## RuLa2LiO6 (P21/c, No. 14)
HSE06 results
remark: not the ground state
theoretical maximum bandgap in the neighbourhood of the Fermi energy: 2.271 eV
theoretical energy gap between occupied and unoccupied states: 2.271 eV
largest on-site spin moment: 1.833 μ_B
lab value: ordered moment 2.2 μB (for Ru, give or take 0.2, by neutron diffraction)

## Na2PdS2 (Cmc21)
HISS+SOC results
theoretical maximum bandgap in the neighbourhood of the Fermi energy: 2.593 eV
theoretical energy gap between occupied and unoccupied states: 2.593 eV

## wurtzite GaN (P63mc), Pt substituting for Ga, 1 in 18
r2SCAN results
theoretical maximum bandgap in the neighbourhood of the Fermi energy: 0.837 eV
theoretical energy gap between occupied and unoccupied states: 0.837 eV
lab value: undoped GaN (wurtzite, P63mc): band gap 3.4 eV (at Γ)

## WV2HfO10 (P4, No. 75), silicon atom occupying a vanadium lattice site (Si_V), 1 out of 4
HSE06 results
theoretical maximum bandgap in the neighbourhood of the Fermi energy: 2.020 eV
theoretical energy gap between occupied and unoccupied states: 0.116 eV
net spin magnetisation per cell: 1 μ_B
largest on-site spin moment: 0.396 μ_B

## WHfO5 (Cc, No. 9)
HSE06 results
theoretical maximum bandgap in the neighbourhood of the Fermi energy: 3.530 eV
theoretical energy gap between occupied and unoccupied states: 3.530 eV

## chalcopyrite ZnSiP2, tin atom occupying a silicon lattice site (SnSi), 10% Sn doping
LDA results
theoretical maximum bandgap in the neighbourhood of the Fermi energy: 1.185 eV
theoretical energy gap between occupied and unoccupied states: 1.185 eV
lab value: undoped ZnSiP2 (chalcopyrite, I-42d): band gap 2.07 eV (pseudodirect)

## Hg6CdTe7 (P1, No. 1)
PBE0 results
theoretical maximum bandgap in the neighbourhood of the Fermi energy: 0.771 eV
theoretical energy gap between occupied and unoccupied states: 0.771 eV

## ZnK2Te2 (C2/c, No. 15)
r2SCAN results
theoretical maximum bandgap in the neighbourhood of the Fermi energy: 2.394 eV
theoretical energy gap between occupied and unoccupied states: 2.394 eV
lab value: ZnK2Te2 (Ibam): band gap 3.0 eV (powder, optical)

## β-Al2TiO5 (Cmcm), As substituting for Al, 1 in 12
r2SCAN+rVV10 results
remark: doubtful
theoretical maximum bandgap in the neighbourhood of the Fermi energy: 1.736 eV

## NbCl3Br (C2/m, No. 12), neutral chlorine vacancy defect (VCl) (2-fold site), periodic cell with 30 atoms
r2SCAN+D3(BJ) results
theoretical maximum bandgap in the neighbourhood of the Fermi energy: 1.045 eV
theoretical energy gap between occupied and unoccupied states: 0.000 eV

## Pb6S2Se3Te (Pm, No. 6), germanium atom occupying a lead lattice site (GePb) (site 5 of 6), 1 out of 12
GW (G0W0@r2SCAN) results
theoretical maximum bandgap in the neighbourhood of the Fermi energy: 0.881 eV
theoretical energy gap between occupied and unoccupied states: 0.881 eV

## Ag2MgSiS4 (I-42m, No. 121), gallium atom occupying a silicon lattice site (GaSi), 1 out of 4
AM05 results
theoretical maximum bandgap in the neighbourhood of the Fermi energy: 1.496 eV
theoretical energy gap between occupied and unoccupied states: 0.000 eV

## ordered W0.5Mo0.5STe, neutral antisite sulfur on the tellurium sublattice (STe) (next to 2 Mo and 1 W) in a sheet, periodic cell with 36 atoms
HSE12s results
theoretical maximum bandgap in the neighbourhood of the Fermi energy: 1.545 eV
theoretical energy gap between occupied and unoccupied states: 1.545 eV

## Ga2In5P5As2 (Cm, No. 8), zinc atom occupying an indium lattice site (ZnIn) (site 1 of 5), 1 out of 15
HSE06 results
remark: doubtful
theoretical maximum bandgap in the neighbourhood of the Fermi energy: 1.004 eV

## ordered In0.2Ga0.8As (Cm, No. 8), neutral arsenic vacancy defect (VAs) (site 3 of 5), periodic cell with 30 atoms
HSE03 results
remark: doubtful: a missing or small moment may come from starting with too little spin, or none
theoretical maximum bandgap in the neighbourhood of the Fermi energy: 0.215 eV
theoretical energy gap between occupied and unoccupied states: 0.000 eV
net spin magnetisation per cell: 0.000 μ_B
largest on-site spin moment: 0.000 μ_B
lab value: In0.2Ga0.8As (alloy, F-43m): band gap 1.13 eV (film, 300 K, direct, epitaxial single crystal on (100) GaAs, n = 1e17 to 1e18 cm-3, electroreflectance)

## SiN2 (Pa-3, No. 205), platinum atom occupying a silicon lattice site (PtSi), 25% Pt doping
HSE06 results
theoretical maximum bandgap in the neighbourhood of the Fermi energy: 3.792 eV
theoretical energy gap between occupied and unoccupied states: 3.792 eV

## ordered In0.2Al0.8As0.6Sb0.4 (Cm, No. 8), neutral antimony vacancy defect (VSb) (site 2 of 2), periodic cell with 30 atoms
HSE06 results
remark: doubtful
theoretical maximum bandgap in the neighbourhood of the Fermi energy: 0.351 eV

## Al2MgGeN4 (I-42m, No. 121), neutral aluminum vacancy defect (VAl), periodic cell with 40 atoms
r2SCAN results
theoretical maximum bandgap in the neighbourhood of the Fermi energy: 2.455 eV
theoretical energy gap between occupied and unoccupied states: 0.659 eV

## ordered ZnSe0.75Te0.25 (Amm2, No. 38), antimony atom occupying a tellurium lattice site (SbTe), 1 out of 4
r2SCAN results
theoretical maximum bandgap in the neighbourhood of the Fermi energy: 0.727 eV
theoretical energy gap between occupied and unoccupied states: 0.000 eV

## FeLaBa2O6 (Fm-3m, No. 225), neutral native oxygen interstitial (O_i), periodic cell with 30 atoms
PBEsol results
remark: not the ground state
theoretical maximum bandgap in the neighbourhood of the Fermi energy: 0.345 eV
theoretical energy gap between occupied and unoccupied states: 0.345 eV

## Sn3Zr2S5Se5 (P3m1, No. 156), bromine atom occupying a selenium lattice site (BrSe) (site 5 of 5), 1 out of 15
r2SCAN+D3(BJ) results
remark: doubtful: the moment doesn't fit the electron count, so bands are partly filled on this k-mesh
theoretical maximum bandgap in the neighbourhood of the Fermi energy: 0.612 eV
theoretical energy gap between occupied and unoccupied states: 0.000 eV

## SnTiBa2O6 (Amm2, No. 38), neutral native barium interstitial (Ba_i), periodic cell with 30 atoms
HSE06 results
remark: doubtful
theoretical maximum bandgap in the neighbourhood of the Fermi energy: 1.264 eV

## InGaAl5P7 (R3m)
HSE06 results
theoretical maximum bandgap in the neighbourhood of the Fermi energy: 1.778 eV
theoretical energy gap between occupied and unoccupied states: 1.778 eV

## KHBr2 (P63/mmc, No. 194), neutral native hydrogen interstitial (H_i), periodic cell with 32 atoms
HISS results
theoretical maximum bandgap in the neighbourhood of the Fermi energy: 3.079 eV
theoretical energy gap between occupied and unoccupied states: 2.598 eV
net spin magnetisation per cell: 1 μ_B
largest on-site spin moment: 0.429 μ_B

## ordered MoS1.5Te0.5 (P2/m, No. 10)
SCAN+rVV10 results
theoretical maximum bandgap in the neighbourhood of the Fermi energy: 0.573 eV
theoretical energy gap between occupied and unoccupied states: 0.573 eV

## wolframite-type MoNiO4 (P2/c, No. 13), calcium atom occupying a molybdenum lattice site (CaMo), 25% Ca doping
r2SCAN results
remark: not the ground state
theoretical maximum bandgap in the neighbourhood of the Fermi energy: 0.242 eV
theoretical energy gap between occupied and unoccupied states: 0.242 eV
lab value: undoped MoNiO4 (P2/c): band gap 1.7 eV (polycrystal, 295 K, optical reflectance edge)

## MgS (P63mc, No. 186), selenium atom occupying a sulfur lattice site (SeS) (site 2 of 3), 1 out of 24
HSE06@PBE results
theoretical maximum bandgap in the neighbourhood of the Fermi energy: 4.316 eV
theoretical energy gap between occupied and unoccupied states: 4.316 eV

## orthorhombic SiSe2 (Ibam), Mo substituting for Si, 1 in 12
r2SCAN+D3(BJ) results
theoretical maximum bandgap in the neighbourhood of the Fermi energy: 0.935 eV
theoretical energy gap between occupied and unoccupied states: 0.559 eV
lab value: undoped SiSe2 (phase not stated): band gap 2.4 eV

## ordered Sc0.4In0.4Ga0.2N (R-3m, No. 166), neutral scandium vacancy defect (VSc), periodic cell with 30 atoms
r2SCAN+rVV10 results
remark: doubtful: the moment doesn't fit the electron count, so bands are partly filled on this k-mesh
theoretical maximum bandgap in the neighbourhood of the Fermi energy: 1.995 eV
theoretical energy gap between occupied and unoccupied states: 0.000 eV

## MnFrCl3 (P63/mmc, No. 194)
HSE06 results
theoretical maximum bandgap in the neighbourhood of the Fermi energy: 4.269 eV
theoretical energy gap between occupied and unoccupied states: 4.269 eV
largest on-site spin moment: 4.562 μ_B

## wolframite-type NbScO4, barium atom occupying a niobium lattice site (BaNb), 1 out of 4
HSE06 results
theoretical maximum bandgap in the neighbourhood of the Fermi energy: 2.433 eV
theoretical energy gap between occupied and unoccupied states: 0.675 eV
net spin magnetisation per cell: 3 μ_B
largest on-site spin moment: 0.655 μ_B
lab value: undoped NbScO4 (monoclinic wolframite-type, P2/c): band gap 4.8 eV (powder, UV-vis diffuse reflectance)

## ordered AlP0.4As0.4Sb0.2 (Cm, No. 8)
PBEsol results
theoretical maximum bandgap in the neighbourhood of the Fermi energy: 0.212 eV
theoretical energy gap between occupied and unoccupied states: 0.212 eV